Task: estimate the r2SCAN meta-GGA result for rhombohedral Al2LiO4H (No. 166).
Answer: cell volume per atom 8 Å3/atom

Task: estimate the r2SCAN meta-GGA result for tetragonal ThSiC2 (No. 122).
Answer: cell volume per atom 14 Å3/atom

Q: What does r2SCAN+rVV10 give for rhombohedral Y3SrTe4 (No. 166)?
A: The cell volume per atom is 31 Å3/atom.

Measurements on TiPbO3 (P4mm) find a volume of 12.67 Å³/atom (158 K, diffraction).
Q: What does r2SCANh give for rhombohedral TiPbO3 (No. 160)?
A: The cell volume per atom is 12 Å3/atom.